Q: What does PET-OMat-S (machine-learned potential) give for HfFe3 in R-3m?
A: The mean atomic volume is 13.7 Å³ per atom.

Q: What does DFT (r2SCAN) give for L12 Pd3Au in Pm-3m, No. 221 (biaxial ε∥ = -2%, (110) plane)?
A: The mean atomic volume is 15.4 Å³ per atom.

Task: estimate the SevenNet-l3i5 (machine-learned potential) result for Sn2ZrTiO6 in R3m, No. 160.
Answer: GH 31.52 GPa, Young's modulus E in the Hill approximation 85.94 GPa, E − E(Pmm2) -9.26 meV atom⁻¹, Poisson's ratio (Hill) 0.363, polycrystalline longitudinal elastic wave velocity vl 5.146 km/s and transverse sound velocity vt of the polycrystalline aggregate 2.384 km/s

Task: estimate the DFT (LDA) result for HgZnSe2 in R3m (+1.6% biaxial strain in the (11-20) plane).
Answer: mean atomic volume 25.2 Å³ per atom

Q: What does DFT-PBEsol give for WReO6 in P4/mmm, No. 123 (+2% uniaxial strain parallel to [001])?
A: The theoretical band-gap energy is 0.00 eV.

Task: estimate the DFT-PBE result for LaAgSTe in P21/c.
Answer: enthalpy of formation -1.27 eV/atom

Task: estimate the PET-OMat-S (machine-learned potential) result for ordered Sn0.5Ge2.5Pb2 in I-4, No. 82.
Answer: mean atomic volume 32.7 Å³ per atom

Task: estimate the PET-OMAD-S+D3(BJ) (machine-learned potential) result for calcium chloride in R-3m, No. 166.
Answer: mean atomic volume 25.5 Å³ per atom
In the lab, CaCl2 (Pnnm) shows a volume of 28.09 Å³/atom (diffraction).

Q: What does SevenNet-0 (machine-learned potential) give for LaCd in Pm-3m, No. 221 (at the lattice parameters of LaZn) (remark: without LO-TO splitting)?
A: The maximum zone-center phonon frequency (no LO-TO splitting) is 95 cm⁻¹.

Q: What does WC give for Hf2ZrGeO8 in Cmmm?
A: The theoretical band-gap energy is 2.30 eV.

Q: What does PET-MAD-S 1.6 (machine-learned potential) give for ordered Mg0.5Zn0.5O in R3m, No. 160 ((10-10) plane strained biaxially by +2%, remaining dimensions unchanged)?
A: The energy relative to the unstrained structure is 8.695 meV atom⁻¹ and the average of the two in-plane principal stresses (tension taken as positive) is 5.703 GPa.

Task: estimate the GFN1-xTB (tight binding) result for ZrSSe in P3m1, No. 156 (remark: doubtful: it relaxed to a cell whose proportions differ from the given one's by over 8%).
Answer: theoretical smallest direct gap 0.269 eV

Q: What does DFT-PBE give for cubic zirconium dioxide (at 9 GPa)?
A: The unit-cell parameter a is 5.043 Å, the density ρ is 6.383 g/cc, the mean NN distance is 2.183 Å, the shortest bond length from Zr to its first coordination sphere is 2.183 Å, the longest Zr bond length in the first coordination shell is 2.183 Å and the change in cell volume is -3.453 %.
In the lab, ZrO2 (cubic, Fm-3m) at ambient pressure shows a density of 5.89 g/cm³ (single crystal). In the lab, ZrO2 (fluorite, Fm-3m) at ambient pressure shows a = 5.08 Å.

Q: What does DFT-PBEsol give for ordered Ge0.5Si2.5C in R3m, No. 160 (biaxial ε∥ = +2%, (0001) plane) (remark: doubtful)?
A: The energy relative to the unstrained structure is 0.705 meV atom⁻¹.

Task: estimate the DFT (LDA) result for Sn4Ge3 in C2/m, No. 12.
Answer: mean atomic volume 24.1 Å³ per atom

Q: What does PET-OMat-S (machine-learned potential) give for Mg2Pt in P6222?
A: The enthalpy of formation is -0.68 eV/atom.
In the lab, Mg2Pt (I4/mcm) shows a formation enthalpy of -195.6 kJ/mol (powder, 298 K, solution calorimetry in tin).

Q: What does DFT (LDA) give for ordered Sn0.25Ge0.75Se in C2/m, No. 12 (biaxial ε∥ = +1%, (001) plane)?
A: The theoretical band-gap energy is 0.00 eV.

Task: estimate the PET-OMat-S+D3(BJ) (machine-learned potential) result for CdI2-type magnesium dichloride (biaxial ε∥ = +1%, (0001) plane) (remark: without LO-TO splitting).
Answer: maximum zone-center phonon frequency (no LO-TO splitting) 338 cm⁻¹

Task: estimate the DFT (LDA) result for TiSn3Se8 in C2/m, No. 12 (biaxial ε∥ = +1%, (100) plane) (remark: doubtful).
Answer: near-Fermi-level density of states (DOS, window half-width ≈ 0.4 eV) 0.263 states/eV per atom

Q: What does PET-OMat-S (machine-learned potential) give for Zr4In2CN in P-3m1, No. 164?
A: The compression modulus is 115 GPa.

Q: What does DFT-PBE give for ordered Mg0.625Zn0.375S in R3m, No. 160 (at 2.5 GPa)?
A: The mean atomic volume is 17.0 Å³ per atom.

Task: estimate the PBE+D3 result for AgZn2GaO4 in P2/m, No. 10 (at 4 GPa).
Answer: mean atomic volume 11.1 Å³ per atom

Task: estimate the DFT-PBEsol result for half-Heusler titanium cobalt antimonide (+2.4% uniaxial strain parallel to [110]).
Answer: mean atomic volume 16.6 Å³ per atom

Q: What does MACE-MPA-0 (machine-learned potential) give for Ru2GeO in P-6m2?
A: The enthalpy of formation is -0.12 eV/atom.

Q: What does PET-MAD-S 1.6 (machine-learned potential) give for wurtzite AlN in P63mc?
A: The compression modulus is 193 GPa.
In experiments on it, the bulk modulus is 202 GPa (wurtzite).

Q: What does PET-MAD-S 1.6 (machine-learned potential) give for Cs2Ag2TiSe4 in P42/mcm, No. 132?
A: The enthalpy of formation is -1.12 eV/atom.

Task: estimate the DFT (r2SCAN) result for ScIn2YN4 in P3m1.
Answer: mean atomic volume 15.8 Å³ per atom

Q: What does DFT-PBEsol give for Hf2ZrNbO8 in Pmm2, No. 25?
A: The mean atomic volume is 10.7 Å³ per atom.

Q: What does PET-OMat-S (machine-learned potential) give for Li2BiNbO6 in R3, No. 146 (+1.5% uniaxial strain parallel to [0001])?
A: The mean atomic volume is 11.6 Å³ per atom.

Q: What does DFT-PBEsol give for a freestanding sheet of MoWTe3S?
A: The electron affinity χ is 3.82 eV.

Q: What does DFT (r2SCAN) give for CaFe2Si4O12 in C2, No. 5 (remark: not the ground state; doubtful: differences from other cells or methods may come from unequal k-meshes, smearings or other settings)?
A: The maximum local spin moment is 3.986 μ_B.

Q: What does DFT-PBE give for Er2MnS4 in P21, No. 4?
A: The unit-cell parameter a is 3.759 Å, the unit cell dimension b is 12.76 Å, the lattice parameter c is 6.427 Å and the conventional-cell β is 106.9 degrees.